formula	space group	case	functional	remark	result	experiment
Ti4WC5	R-3m	+1.6% biaxial strain in the (0001) plane	PBE	-	V/N 10.5 Å^3/atom	-
GeGa2Te4	R-3m	at 1.5 GPa	rev-vdW-DF2	-	calculated band gap 0.00 eV	-
rhombohedral MgCdGeSiO₆	R3, rhombohedral	(0001)-plane biaxial strain: +3%, cell clamped out of plane	PBEsol	-	me* 0.27 m_0	-
trigonal CaAgGaSb₂	P3m1, trigonal	under biaxial strain of +0.5% in the (101̄0) plane	PBEsol	-	lattice parameter c 7.397 Å; volumetric mass density 5.838 g/cm³; mean nearest-neighbour (NN) spacing 2.800 Å; minimum first-shell distance around Ga 2.687 Å; longest Ga bond length in the first coordination shell 2.812 Å; strain along the (101̄0) plane normal -0.587 %	-
SnPbSeTe	-	isolated sheet	r2SCAN	doubtful	ionization potential (IP) 4.41 eV	-
orthorhombic TaNb₃As₂Bi₂	Pmm2, orthorhombic	ε_[001] = +3%, uniaxial	PBEsol	-	lattice constant a 3.546 Å; lattice constant b 3.564 Å; lattice parameter c 12.66 Å; volumetric mass density 10.66 g/cm³; mean nearest-neighbour (NN) spacing 2.696 Å; minimum first-shell distance around Nb 2.638 Å	-
monoclinic In₄GaSb₅	Cm, monoclinic	-	PBE	-	lattice constant a 15.35 Å; lattice constant b 4.632 Å; lattice parameter c 11.35 Å; volumetric mass density 5.380 g/cm³; mean nearest-neighbour (NN) spacing 2.802 Å; conventional unit cell angle β 119.5 °	-
SrTiO3	Pm-3m	on the lattice of SrSnO3	r2SCAN	-	calculated Eg (direct) 2.421 eV	unstrained SrTiO3 (cubic perovskite, Pm-3m): smallest direct gap = 3.77 eV (single crystal, 300 K, spectroscopic ellipsometry)
tetragonal CaSrTi₂O₆	P4mm, tetragonal	-	PBE	doubtful: it includes the strain energy of another functional's geometry	formation energy per atom -3.08 eV per atom	-
BaSn₃O₄	-	isolated sheet	BLYP+SOC	doubtful	electron affinity 3.36 eV	-
diamond cubic Si	-	-	optB86b-vdW	-	V/N 20.3 Å^3/atom	volume = 20.02 Å³/atom (298 K, diffraction)
In4S3Se3	P2/m	-	PBEsol+D3(BJ)	doubtful: it includes the strain energy of another functional's geometry	formation energy per atom -0.55 eV per atom	-